Compound & Space group & Case & experiment & Theory & Remark & Result \\
\hline
zinc blende Al0.83Sc0.17N with Lu on 12.5% of the cation sites & - & stress-free, one quasi-random Al34Sc8Lu6N48 cell & - & LDA & not checked against measurements & a-axis lattice constant 4.504 Å \\
vacancy-compensated Ge-doped Al0.67Sc0.33N in the layered hexagonal phase, kept flat, with 12.5% Ge and 4.17% vacancies per cation site & - & stress-free, one quasi-random Al24Sc16Ge6N48 cell & - & r²SCAN+rVV10 & not checked against measurements & a-axis lattice constant 3.438 Å; cell parameter c 4.312 Å \\
1T-TiSe2 & P-3m1 & - & a = 3.54 Å (CdI2 type) & r2SCAN & without dispersion, so weakly bound layers or chains may lie too far apart; the lattice has imaginary phonons at 295 K in one or more functionals & cell parameter a 3.560 Å; cell parameter along the c axis 6.319 Å \\
L12 Ir3Ta & - & - & a = 3.889 Å (diffraction) & RPBE & - & cell parameter a 3.940 Å \\
superlattice of alternating rutile TiO2 and ZrO2 layers in the (100) orientation & - & 3 and 3 cation planes in turn, stress-free, space group P2, the ideal rutile cell's axes & - & LDA & not checked against measurements & a-axis lattice constant 4.688 Å; b 4.660 Å; unit-cell edge length c 3.118 Å; cell volume divided by the number of formula units 34.06 Å³; greatest deviation of any interaxial angle from 90° 0.4 ° \\
perovskite SrTiO3 with 2 substitutional Sc_Ti and 1 V_O in 4 formula units & - & lowest arrangement found, stress-free, space group Cm, pseudocubic axes a ≤ b ≤ c & - & LDA & not checked against measurements & a-axis lattice constant 3.897 Å; b 3.936 Å; unit-cell edge length c 3.988 Å; cell volume divided by the number of formula units 61.15 Å³; mean bridging-anion bond angle between neighbouring octahedra 162.6 °; greatest deviation of any interaxial angle from 90° 1.2 ° \\
planar-constrained hexagonal h-GaN with 8.33% of the cations replaced by Lu & - & clamped to the wurtzite phase's (0001) plane at 0% biaxial strain, one quasi-random Ga44Lu4N48 cell & - & r2SCAN & not checked against measurements & a-axis lattice constant 3.228 Å; cell parameter c 5.144 Å \\
wurtzite AlN co-doped with Mg (12.5% of cation sites) and Zr (12.5% of cation sites) & - & stress-free, one quasi-random Al36Mg6Zr6N48 cell & - & r2SCAN & not checked against measurements & a-axis lattice constant 3.218 Å; cell parameter c 5.014 Å \\
wurtzite ZnO co-doped with Li (16.7% of cation sites) and In (16.7% of cation sites) & - & stress-free, one quasi-random Zn32Li8In8O48 cell & - & PBEsol & not checked against measurements & a-axis lattice constant 3.285 Å; cell parameter c 5.174 Å \\
Lu-doped wurtzite Ga0.75Sc0.25N with Lu on 4.17% of cation sites & - & stress-free, one quasi-random Ga34Sc12Lu2N48 cell & - & PBEsol & not checked against measurements & a-axis lattice constant 3.292 Å; cell parameter c 5.202 Å \\
perovskite-phase NdAlO3 & - & stress-free, space group R-3c, pseudocubic axes a ≤ b ≤ c & - & r²SCAN+rVV10 & functionals give different space groups & a-axis lattice constant 3.746 Å; b 3.747 Å; unit-cell edge length c 3.747 Å; cell volume divided by the number of formula units 52.60 Å³ \\
rock salt Al0.67Sc0.33N with O on 12.5% of the anion sites and compensating vacancies on 4.17% of the cation sites & - & stress-free, one quasi-random Al30Sc16N42O6 cell & - & r2SCAN & not checked against measurements & a-axis lattice constant 4.217 Å \\
layered hexagonal AlN (constrained planar) with 8.33% of the cations replaced by La in complete columns along the c axis & - & stress-free, Al44La4N48 cell & - & r²SCAN+rVV10 & not checked against measurements & a-axis lattice constant 3.423 Å; cell parameter c 4.149 Å \\
wurtzite GaN co-doped with Zn (12.5% of cation sites) and W (4.17% of cation sites) & - & stress-free, one quasi-random Ga40Zn6W2N48 cell & - & PBEsol & not checked against measurements & a-axis lattice constant 3.206 Å; cell parameter c 5.204 Å \\
ZrPtGa & P-62m & - & - & r2SCAN & - & cell parameter a 7.128 Å; cell parameter along the c axis 3.601 Å \\
B-doped wurtzite GaN with B on 25% of cation sites & - & stress-free, one quasi-random Ga36B12N48 cell & - & HSE06 & not checked against measurements & a-axis lattice constant 3.022 Å; cell parameter c 4.963 Å \\